Q: What does GLLB-SC give for monoclinic indium aluminum phosphide InAl$_{3}$P$_{4}$ (Pm, monoclinic) (under 1.5 GPa pressure)?
A: The computed smallest direct gap is 2.840 eV.

Q: What does r2SCAN+D3(BJ) give for cubic intermetallic La$_{3}$Tl (Pm$\bar{3}$m, cubic)?
A: The computed band gap is 0.00 eV.
When it is measured, the band gap is 0 eV (L1_2, AuCu3 type, a metal, no gap).

Q: What does r2SCAN give for MoSn (P213)?
A: The formation energy is 0.28 eV/atom.

Q: What does LDA give for Mg8S4Se3Te (P3m1) (+0.75% biaxial strain in the (0001) plane)?
A: The hole mass (harmonic mean over directions) is 0.444 m_e.

Q: What does r2SCAN give for K3ScCl6 (Fm-3m) (remark: doubtful)?
A: The hole mass (harmonic mean over directions) is 2.223 m_e.

Task: estimate the MACE-MPA-0 (machine-learned potential) result for Sr2CrMoO8 (I-4m2).
Answer: bulk modulus 54 GPa

Task: estimate the r2SCAN result for cubic gallium aluminum nitride GaAl$_{3}$N$_{4}$ (P$\bar{4}$3m, cubic) (ε$_{biax}$ = +2% in the (001) plane).
Answer: computed smallest direct gap 3.757 eV
Measurements on Al0.75Ga0.25N (alloy, wurtzite, P63mc) find a band gap of 5.25 eV (film, 300 K, deep-UV photoluminescence).

Task: estimate the MACE-MPA-0 (machine-learned potential) result for tetragonal yttrium scandium indium nitride YScInN$_{3}$ (I4mm, tetragonal) (ε$_{biax}$ = -1% in the (100) plane).
Answer: energy relative to the unstrained cell 2.643 meV/atom and mean in-plane stress, positive in tension -3.287 GPa

Q: What does PET-OMat-S+D3(BJ) (machine-learned potential) give for Ba2ZrTiO6 (P4/mmm) (+1% biaxial strain in the (110) plane)?
A: The volume is 14.1 Å³/atom.

Q: What does LDA+SOC give for tetragonal Ba$_{2}$SbI (P4/mmm, tetragonal) (ε$_{biax}$ = +2.4% in the (001) plane) (remark: doubtful)?
A: The density of states within about 0.2 eV of the Fermi level is 0.162 states/eV per atom.

Task: estimate the PBE result for tetragonal Sc$_{2}$BAlN$_{4}$ (P4/mmm, tetragonal) (remark: doubtful: the gap is so narrow that the bands may be crossed or inverted).
Answer: computed band gap 0.04 eV

Task: estimate the PBE+U result for BaIn2V4O12 (I-4).
Answer: volume 19.0 Å³/atom